| Crystal | Symmetry | Case | experimental value | Theory | Remark | Volume [Å³ per atom] |
|---|---|---|---|---|---|---|
| PbTi3 | P63/mmc | - | - | PET-MAD-S 1.6 (machine-learned potential) | - | 18.7 |
| NbTaN2 | P-6m2 | uniaxial [11-20] strain of +1.5% | - | DFT (PBE) | - | 11.0 |
| Sc3In2N5 | R-3m | -1.2% uniaxial strain along [0001] | - | DFT (PBEsol) | - | 11.7 |
| Cd2Mg3O5 | Immm | (001)-plane biaxial strain: +2% | - | DFT-LDA | - | 11.0 |
| Fe3Ir | Cmmm | under 4 GPa | - | r2SCAN meta-GGA | - | 12.6 |
| layered hexagonal AlN | P63/mmc | - | AlN (P63mc): volume 10.43 Å³/atom (diffraction) | PBE+D3 | - | 9.8 |
| elemental bismuth | Im-3m | - | Bi (R-3m): volume 35.39 Å³/atom (diffraction) | DFT (PBEsol) | - | 30.0 |
| Ni2CoSi6 | Immm | - | - | DFT (PBE) | - | 13.1 |
| Fe3Mn | P4/mmm | - | - | r2SCAN meta-GGA | doubtful | 12.6 |
| PbSnTeSe | P1 | - | - | PET-OMAD-S (machine-learned potential) | - | 30.3 |
| cubic BaZrO3 | Pm-3m | +1.5% uniaxial strain along [001] | unstrained BaZrO3 (Pm-3m): volume 14.73 Å³/atom (diffraction) | rigid-ion Morse (force field) | - | 14.9 |
| Zr5HfN6 | C2/m | (100)-plane biaxial strain: +2% | - | DFT (PBEsol) | - | 12.0 |
| columbium carbide | F-43m | - | NbC (Fm-3m): volume 11.16 Å³/atom (diffraction) | r2SCAN meta-GGA | - | 14.3 |
| Zn2CdMgS4 | P3m1 | (0001)-plane biaxial strain: -1% | - | SevenNet-0 (machine-learned potential) | - | 22.1 |
| MoWTe4 | P-6m2 | - | - | rev-vdW-DF2 | - | 25.4 |
| ZnCd2MgSe4 | Imm2 | - | - | PBE+D3(BJ) | - | 27.0 |